Chlorine on the magnesium site in tetragonal MgC2 [P4_2/mnm, No. 136] (1 of 16 replaced) was studied in mBEEF, where its calculated widest gap near the Fermi level equals 1.796 eV and its calculated gap between filled and empty levels equals 0.663 eV.

A neutral K vacancy in KCuS [P63/mmc] (24-atom cell) was studied in HSE06, where its calculated widest gap near the Fermi level equals 1.560 eV, its calculated gap between filled and empty levels equals 0.000 eV and its largest spin moment on one atom equals 0.066 μB.

A neutral vacancy on the barium sublattice in rhombohedral Ba2TlNbO6 [R-3, No. 148] (40-site supercell) was studied in HSE06, where its calculated widest gap near the Fermi level equals 3.173 eV, its calculated gap between filled and empty levels equals 0.000 eV, its net spin moment of the cell equals 2 μB and its largest spin moment on one atom equals 0.123 μB.

A neutral vacancy on the tellurium sublattice (site 1 of 4) in rhombohedral HgZn5Te6 [R3, No. 146] (24-site supercell) was studied in HSE06, where its calculated widest gap near the Fermi level equals 1.971 eV and its calculated gap between filled and empty levels equals 1.971 eV.

Within DD-r²SCANH, a neutral scandium-on-gallium antisite defect in trigonal Sc3GaAl2N6 [P-3m1, No. 164] (48-site supercell) is found to have a calculated widest gap near the Fermi level of 2.035 eV and a calculated gap between filled and empty levels of 2.035 eV.

rhombohedral Sc2InGaO6 [R3, No. 146] was studied in HSEsol, where its calculated widest gap near the Fermi level equals 4.787 eV and its calculated gap between filled and empty levels equals 4.787 eV.

Within r²SCAN, a neutral interstitial oxygen atom in monoclinic NaZr2TiF11 [C2/m, No. 12] (30-site supercell) is found to have a calculated widest gap near the Fermi level of 3.314 eV and a calculated gap between filled and empty levels of 0.378 eV.

Tin on the aluminum site (site 1 of 2) in tetragonal Ga2Al3N5 [I-4m2, No. 119] (1 of 15 replaced) was studied in r²SCAN, where its calculated widest gap near the Fermi level equals 2.979 eV and its calculated gap between filled and empty levels equals 0.000 eV. As measured, Al0.6Ga0.4N (alloy, wurtzite, P63mc) has a band gap of 4.72 eV (film, 295 K, optical transmission).